First-principles data

Task: estimate the PBE+D3(BJ) result for TaWS2Se2 (P-6m2, no. 187).
Answer: density of electronic states g(E) within roughly 0.2 eV on either side of the Fermi level 0.450 states/eV per atom, directionally averaged bare plasma frequency 1.884 eV, Drude plasma frequency for light polarized in the basal plane 2.265 eV, Drude ħω_p (c-axis component) 0.625 eV, directionally averaged resistivity–mean free path product 31.62 10⁻¹⁶ Ω m² and ρ_0λ within the basal plane 21.74 10⁻¹⁶ Ω m²

Q: What does DFT (PBE) give for cubic BaF2 (Fm-3m, no. 225) (-0.8% uniaxial deformation along [111]) (remark: doubtful)?
A: The mean nearest-neighbor separation is 2.687 Å, the distance from barium to the closest atom in its first coordination shell is 2.687 Å and the maximum distance from Ba to its first-shell neighbors is 2.703 Å.

Q: What does PBE+U give for Mg3Mn2O7 (Cmc21, no. 36)?
A: The magnetic moment per atom is 0.50 μB per atom.

Q: What does PET-MAD-S 1.6 (machine-learned potential) give for WMo3N4 (P2/m, no. 10) (remark: without LO-TO splitting)?
A: The top zone-centre optical mode is 593 cm-1.

Q: What does DFT (PBE) give for Al4P3Sb (R3m, no. 160) (+2% uniaxial deformation along [0001])?
A: The lattice parameter along the a axis is 3.997 Å, the lattice parameter c is 40.30 Å, the crystal density is 2.881 g/cm³, the mean nearest-neighbor separation is 2.436 Å, the distance from aluminum to the closest atom in its first coordination shell is 2.405 Å and the maximum distance from Al to its first-shell neighbors is 2.707 Å.

Task: estimate the PET-OMat-S (machine-learned potential) result for zinc-blende ZnS.
Answer: E_f -0.82 eV per atom
Experimentally, ZnS (F-43m) has a formation enthalpy of -1.051 eV/atom (sphalerite, 298 K).

Q: What does DFT (PBE) give for InAsO4 (Cmmm, no. 65) (remark: without LO-TO splitting)?
A: The top zone-centre optical mode is 733 cm-1.

Task: estimate the DFT (PBE) result for HfSiO4 (Ima2, no. 46) (+1% uniaxial deformation along [100]).
Answer: volume 25.5 Å3/atom
Experiment gives unstrained HfSiO4 (I41/amd) a volume of 10.73 Å³/atom (diffraction).